Computed values

compound	symmetry	case	theory	result	observed
SrLu<sub>2</sub>S<sub>2</sub>H<sub>4</sub>	I4/mmm	+0.5% strain applied along the [100] axis	r²SCAN0	theoretical band gap 2.10 eV	-
WMoIrCo	Pmmm	-	optPBE-vdW	lowest optical phonon at the zone centre (negative if imaginary) 115.0 cm⁻¹	-
A15 Nb<sub>3</sub>Ir	-	ε<sub>biax</sub> = -0.5% in the (001) plane	r²SCAN+SOC	volume 17.0 Å³ per atom	unstrained Nb3Ir (Pm-3n): volume 16.92 Å³/atom (diffraction)
Sr<sub>2</sub>N<sub>2</sub>F	C2/c	-	r2SCAN meta-GGA	mean distance from the Sr site to its 8 nearest neighbours 2.719 Å	-